compound  space group  case  theory  volume [Å³ per atom]  observed
La4Co2ZnCd2  Pm  -1.5% biaxial strain parallel to (001)  MACE-MPA-0 (machine-learned potential)  24.9  -
wolframite InTaO4  P2/c  -0.5% biaxial strain in the (001) plane  HSE  12.0  unstrained InTaO4 (P2/c): volume = 11.98 Å³/atom (diffraction)